cubic double perovskite Ba2YNbO6: theory against experiment

Young's modulus. Calculations give 192.9 GPa with PET-OMat-S (machine-learned potential), 207 GPa with GGA-PBEsol, 195.8 GPa with PET-OMAD-S (machine-learned potential), 174.9 GPa with MACE-MPA-0 (machine-learned potential), 196.8 GPa with GGA-PBE and 214 GPa with r²SCAN. In the lab it is 217 GPa (nanoindentation).